First-principles data

PBE run on zinc-blende indium phosphide finished: V/N = 26 Å³/atom; vs experiment: volume = 25.27 Å³/atom (diffraction)
PBE run on Ge3C [R3m] finished: heat of formation = 0.6 eV/atom
r2SCAN+rVV10 run on H12N6O4Pd [C2/m], (001) in-plane biaxial strain of +3.6% finished: theoretical band gap = 0.3 eV
GW (G₀W₀@PBE) run on AgLiO6Ta2 [Cmmm] finished: theoretical smallest direct gap = 2.973 eV
PBE0 run on ordered Hg0.5Zn0.5Se [R3m] finished: theoretical smallest direct gap = 1.282 eV
PBEsol run on NiInSn [P3m1] finished: ρ_calc = 8.346 g/cm3, avg. NN distance rNN = 2.586 Å, length of lattice vector a = 3.308 Å, c-axis length = 6.135 Å, average of the 6 shortest interatomic distances from the Ni site = 2.596 Å
LDA run on wurtzite GaN [P63mc], +2.4% biaxial strain in the (11-20) plane finished: theoretical band gap = 1.5 eV; vs experiment: unstrained GaN (hexagonal, P63mc): band gap = 3.36 eV (300 K)
WC run on chalcopyrite copper gallium diselenide finished: elastic stiffness coefficient c33 = 88.28 GPa, elastic stiffness coefficient c44 = 34.50 GPa, VRH Poisson's ratio = 0.331, isotropic aggregate VP = 4.277 km/s, S-wave velocity of the polycrystalline material = 2.150 km/s, Debye temperature from elastic constants = 255.5 K; vs experiment: Debye temperature = 275 K (chalcopyrite)
PBE run on NbO10Ta2V [Pm], -0.75% uniaxial deformation along [001] finished: V/N = 14 Å³/atom
PBE+U run on Fe3Ag2TeO8 [P-1] finished: largest on-site spin moment = 4.260 μ_B
PBE run on NbC (niobium carbide) [P63/mmc], at p = 10 GPa finished: ρ_calc = 6.895 g/cm3, avg. NN distance rNN = 2.103 Å, shortest Nb–X distance (X any atom) = 2.103 Å; vs experiment: NbC (cubic, Fm-3m) at ambient pressure: density = 7.82 g/cm³ (298 K)
rSCAN run on TaTi [Cmmm], +1.2% uniaxial deformation along [100] finished: density of electronic states g(E) within roughly 0.2 eV on either side of the Fermi level = 1.706 states/eV per atom, average electron speed at the Fermi level = 3.535 10⁵ m/s
PBEsol run on NbO5W [I4mm] finished: V/N = 18 Å³/atom
PET-MAD-S 1.6 (machine-learned potential) run on alpha-LiAlO2 [R-3m], -2.4% biaxial strain in the (0001) plane finished: V/N = 8 Å³/atom; vs experiment: unstrained LiAlO2 (P41212): volume = 10.52 Å³/atom (diffraction)
B3LYP run on ordered Cd0.5Zn0.5Se0.5Te0.5 [I-4m2] finished: theoretical smallest direct gap = 1.424 eV
PBEsol run on BaClI [F-43m], on the lattice of SrClI finished: elastic stiffness coefficient c11 = 64.34 GPa, elastic stiffness coefficient c12 = 34.52 GPa, elastic stiffness coefficient c44 = -0.58 GPa
PBE run on PdCuSn2 [P3m1], on the lattice of AuCuSn2 finished: density of electronic states g(E) within roughly 0.4 eV on either side of the Fermi level = 0.464 states/eV per atom
PBEsol run on vanadium aluminum carbide MAX phase [P63/mmc] finished: heat of formation = -0.6 eV/atom; vs experiment: formation enthalpy = -188.3 kJ/mol (298 K, from measured equilibrium temperature)
PBEsol run on LiTiCo6C2 [P4/mmm] finished: ρ_calc = 7.057 g/cm3, avg. NN distance rNN = 1.994 Å, length of lattice vector a = 3.698 Å, c-axis length = 7.442 Å, average of the 12 shortest interatomic distances from the Li site = 2.666 Å
PET-OMat-S+D3(BJ) (machine-learned potential) run on Hg7S5Se2 [R3m] (remark: without LO-TO splitting) finished: highest-frequency Γ mode without LO–TO splitting = 278 cm⁻¹
GLLB-SC run on VReS4, sheet, +2% biaxial strain in its plane finished: hole effective mass (harmonic mean over directions) = 1.860 m₀
PBE run on GeGaInSe4 [I-4m2] finished: V/N = 25 Å³/atom
PBE run on AlCu [Pm-3m] finished: density of electronic states g(E) within roughly 0.2 eV on either side of the Fermi level = 0.344 states/eV per atom, average electron speed at the Fermi level = 8.825 10⁵ m/s
PBEsol run on BiSeTeTl [R3m], (0001) in-plane biaxial strain of -3% finished: strain energy per atom = 10.89 meV atom⁻¹, avg. in-plane stress (+ = tension) = -1.857 GPa